We ran DFT (PBE) on EuBaHfTiO6 (F-43m) (-3% biaxial strain in the (001) plane, other dimensions held) and found that its magnetic moment per atom is 0.70 Bohr magnetons per atom.

When the lanthanum manganese silicide LaMnSi2 (Cmcm) (+1.2% biaxial strain in the (100) plane) is calculated with DFT (PBE), the magnetic moment per atom is 0.48 Bohr magnetons per atom. In the lab, LaMnSi2 (Cmcm) shows a net moment of 0.45 μB/atom (extrapolated to infinite field, at 4.2 K, by magnetic measurements, on a polycrystal).

When FeMn2CSn (P4/mmm) is calculated with DFT (PBE) (remark: doubtful), the magnetic moment per atom is 0.65 Bohr magnetons per atom.

When cubic lanthanum chromium oxide (on the lattice of LaVO3) is calculated with DFT (r2SCAN), the magnetic moment per atom is 0.60 Bohr magnetons per atom.

When the vanadium platinum silicide VPt6Si6 (P6/mmm) (at 10 GPa) is calculated with DFT (PBE), the magnetic moment per atom is 0.18 Bohr magnetons per atom.

When Cr2GaAs (P21) is calculated with DFT (r2SCAN), the magnetic moment per atom is 0.89 Bohr magnetons per atom.

When the cadmium manganese oxide CdMn2O3 (C2/m) (spins alternating (010) planes) is calculated with DFT (LDA), the magnetic moment per atom is 0.00 Bohr magnetons per atom.

We ran DFT (PBE) on brunogeierite (GeFe2O4) (at 6 GPa) and found that its magnetic moment per atom is 1.14 Bohr magnetons per atom.

We ran DFT (LDA) on the vanadium hafnium tantalum selenide VHfTaSe6 (P3m1) (+3% biaxial strain in the (0001) plane) and found that its magnetic moment per atom is 0.12 Bohr magnetons per atom.

When EuCu9Zn2 intermetallic (P63/mmc) is calculated with PBE+U, the magnetic moment per atom is 0.60 Bohr magnetons per atom.

When the scandium iron germanide ScFeGe (P-62m) (+1.6% uniaxial strain along [0001]) is calculated with AM05, the magnetic moment per atom is 0.60 Bohr magnetons per atom.

We ran DFT (PBE) on Cd4Ni2Se3Te3 (Pm) and found that its magnetic moment per atom is 0.21 Bohr magnetons per atom.

We ran DFT (r2SCAN) on the barium strontium nickel fluoride Ba2Sr2Ni3F14 (P-62m) and found that its magnetic moment per atom is 0.10 Bohr magnetons per atom.

We ran DFT (PBE) on the barium iron tin oxide Ba2FeSnO6 (P4/mmm) and found that its magnetic moment per atom is 0.37 Bohr magnetons per atom.

When chromium monosulfide (P63/mmc) is calculated with DFT (LDA), the magnetic moment per atom is 0.00 Bohr magnetons per atom.

We ran DFT (PBEsol) on the lithium chromium oxide LiCr3O8 (Pnnm) (+2% uniaxial strain along [001], other dimensions held) (remark: not the ground state) and found that its magnetic moment per atom is 0.25 Bohr magnetons per atom.

When the iron nickel boride FeNiB (Fmmm) is calculated with DFT (LDA), the magnetic moment per atom is 0.48 Bohr magnetons per atom.

When FeCo2Pt intermetallic (Pmmm) is calculated with DFT (LDA), the magnetic moment per atom is 1.53 Bohr magnetons per atom.

We ran PBE+U on CrI2O7 (Cmcm) and found that its magnetic moment per atom is 0.20 Bohr magnetons per atom.

When cobalt fluoride (P42/mnm) (on the lattice of MnF2) is calculated with PBEsol+U, the magnetic moment per atom is 0.00 Bohr magnetons per atom.

When iron(II) telluride (Cmcm) is calculated with TPSS, the magnetic moment per atom is 0.00 Bohr magnetons per atom.

We ran DFT (PBEsol) on PdNi2 intermetallic (Immm) (+2% biaxial strain in the (010) plane, other dimensions held) and found that its magnetic moment per atom is 0.56 Bohr magnetons per atom.

When Na2H4NiSe2O10 (P-1) (-2% biaxial strain in the (100) plane) is calculated with mBJ, the magnetic moment per atom is 0.11 Bohr magnetons per atom.

We ran DFT (PBEsol) on MnCoNi6 intermetallic (P4/mmm) (+1.6% biaxial strain in the (001) plane) and found that its magnetic moment per atom is 1.10 Bohr magnetons per atom.